## Sn2NbSe5S (Cm, #8)
rVV10 results
formation enthalpy: -0.5 eV/atom

## Zn2Co2Cr (I4/mmm, #139), Mn atom occupying a Cr lattice site, on 1 of 5 sublattice sites
BEEF-vdW results
average DOS within approximately ±0.4 eV of the Fermi level: 0.825 states/eV per atom

## (100) VNbB surface (I4/mmm, #139), slab thickness = 6.6 Å
r2SCAN+D3(BJ) results
average DOS within approximately ±0.2 eV of the Fermi level: 0.774 states/eV per atom

## Np2Pt2In (P4/mbm), (100) surface, 3.8 Å film
vdW-DF2 results
remark: not the ground state; doubtful: it includes the strain energy of another functional's geometry
surface energy per unit area: 1.0 J/m²

## Ta2CSb2 (R-3m, #166)
rVV10 results
remark: without LO-TO splitting
highest optical phonon frequency at Γ: 614 cm-1

## Al2RhRu2Nb (P4mm, #99)
r²SCAN results
unit cell dimension a: 3.060 angstrom
lattice parameter c: 9.103 angstrom

## (001) Mo6WTa5 surface (Immm, #71), slab thickness = 6.8 Å
EAM (force field) results
surface energy per unit area: 2.2 J/m²

## stannite Cu2CdSnSe4 (I-42m), Sc substituting for Sn, 1 in 4
r2SCAN+SOC results
remark: doubtful: it includes the strain energy of another functional's geometry
energy of substitution: -2.8 eV

## TaNb2C2 (R-3m), (11-20) surface, 7.8 Å film
rev-vdW-DF2 results
remark: doubtful: it includes the strain energy of another functional's geometry
surface energy per unit area: 3.5 J/m²

## KRh2P2 (I4/mmm)
r2SCAN+SOC results
mean atomic volume: 20 A^3/atom
experimental value: volume = 19.59 Å³/atom (diffraction)

## WSnCdO6 (P42nm, #102)
r²SCAN results
formation enthalpy: -1.9 eV/atom

## Ti6O2N (P42/mnm, #136)
r²SCAN results
formation enthalpy: -1.8 eV/atom

## (110) Ni2Pt2Co3Fe3 surface (P4mm, #99), slab thickness = 7.9 Å
HSE06 results
average DOS within approximately ±0.2 eV of the Fermi level: 0.262 states/eV per atom
near-E_F spin polarization: -3.29 %
largest local magnetic moment (spin contribution): 3.348 μ_B

## (110) SrAsH surface (P21/m, #11), slab thickness = 9.5 Å
HISS results
electron affinity: 2.3 eV

## (11-20) ordered Sn0.4Ge0.6Se0.2Te0.8 surface (R3m, #160), slab thickness = 4.3 Å
SCAN+rVV10 results
electron affinity: 4.0 eV

## (100) AlZn3Ca surface (I4mm, #107), slab thickness = 8.3 Å
GGA-PBEsol results
surface energy per unit area: 1.0 J/m²

## SnY2Te4 (C2/m, #12)
r²SCAN results
mean atomic volume: 36 A^3/atom

## BaIr2 (P4332), neutral Ir vacancy, 24-atom cell
HSE06 results
remark: doubtful: the cell's symmetry or starting geometry may have kept it from a lower structure
average DOS within approximately ±0.4 eV of the Fermi level: 0.531 states/eV per atom

## rocksalt MgSe, P atom occupying a Mg lattice site, on 1 of 16 sublattice sites
evGW@r2SCAN results
theoretical electronic gap between occupied and empty levels: 1.490 eV

## PdFeCl4 (I-4), Al substituting for Fe, 1 in 4
HSEsol results
theoretical largest gap near E_F: 1.058 eV
theoretical electronic gap between occupied and empty levels: 1.058 eV
net μ_spin per cell: 11 μ_B
largest local magnetic moment (spin contribution): 3.919 μ_B

## Pd9Mg2Ca (P4/mmm, #123), neutral Pd vacancy defect (site 1 of 4), 24-atom supercell, referenced to the pure elements
MACE-MPA-0 (machine-learned potential) results
formation energy: 1.0 eV

## PtW4Ta5 (P4/mmm, #123)
EAM (force field) results
isotropic shear modulus μ (Hill approximation): 90.03 GPa
polycrystalline Young's modulus (Hill): 238.6 GPa
elastic tensor component C11: 318.4 GPa
elastic tensor component C12: 179.9 GPa
elastic tensor component C13: 184.1 GPa
elastic tensor component C33: 314.3 GPa

## CrLaCl6 (Fm-3m, #225)
GGA-PBEsol results
remark: doubtful
m_e*: 0.70 m₀

## PdBaO3 (C2/m, #12)
GGA-PBEsol results
mean atomic volume: 15 A^3/atom

## (100) CuPtCo surface (I4mm, #107), slab thickness = 5.3 Å
EAM (force field) results
surface energy per unit area: 2.4 J/m²

## GaInO3 II, Ni atom occupying a Ga lattice site, on 1 of 8 sublattice sites
BEEF-vdW results
energy of substitution: 3.6 eV

## (101) Au4VHf surface (P4/mmm, #123), slab thickness = 9.6 Å
GGA-PBEsol results
theoretical energy gap: 0.0 eV

## InHf4C2Sb (P-6m2, #187)
PET-OMat-S (machine-learned potential) results
bulk modulus K: 132 GPa

## (11-20) ordered Ba0.5Ca0.5ZnGe surface (P-3m1, #164), slab thickness = 4.3 Å
r²SCAN results
remark: doubtful: it includes the strain energy of another functional's geometry
surface energy per unit area: 0.8 J/m²

## Sb6S4Te5 (Cm, #8), ultrathin sheet, layer count 2
r2SCAN+D3(BJ) results
average nearest-neighbor distance: 2.786 angstrom
z_max − z_min of the atomic positions: 17.40 angstrom
average layer spacing d_avg: 10.03 angstrom

## Zn4AuRh3 (Pmmm, #47)
r²SCAN results
unit cell dimension a: 3.115 angstrom
lattice parameter b: 4.205 angstrom
lattice parameter c: 8.410 angstrom

## Sn2La6NO (Fm-3m, #225), F atom occupying an O lattice site, on 1 of 4 sublattice sites
SOGGA results
average DOS within approximately ±0.4 eV of the Fermi level: 0.829 states/eV per atom